AuCl$_{3}$ (gold chloride) (space group No. 14), uniaxially strained by -1.5% along [100] by rev-vdW-DF2 -> mean atomic volume 26.1 A^3/atom; vs experiment: unstrained AuCl3 (P21/c): volume 26.81 Å³/atom (diffraction)